DFT results

defect chalcopyrite CdGa2Se4 | DFT (LDA) | mean electron mass 0.12 electron masses [experimental value: electron mass = 0.14 m_e (single crystal, 13 K, analysis of measured exciton spectra)]
beta-PbF2 | optB88-vdW | mean electron mass 0.68 electron masses
CuPt-ordered In0.5Ga0.5P | DFT (PBEsol) | mean electron mass 0.08 electron masses [experimental value: In0.5Ga0.5P (partially ordered, R3m): electron mass = 0.08 m_e (film, from linear shift of interface free-electron to acceptor line in GaAs/In0.5Ga0.5P heterostructure, magneto-photoluminescence)]
tetragonal ordered Mg0.5Zn0.5O in P4/mmm | PBE+D3(BJ) | mean electron mass 0.23 electron masses
tetragonal HgGa2Te4 in I-4, keeping the HgIn2Te4 lattice | DFT (PBEsol) | mean electron mass 0.07 electron masses
Cu2O in Pn-3m | rev-vdW-DF2 | mean electron mass 0.94 electron masses [experimental value: electron mass = 0.99 m_e (cuprite)]
tetragonal Sr2ZnAs2 in I4/mmm | DFT (PBEsol) (remark: doubtful: the gap is so narrow that the bands may be inverted) | mean electron mass 0.41 electron masses
tetragonal ordered K0.5Li0.5Br in P4/mmm | PBE+D3 | mean electron mass 0.42 electron masses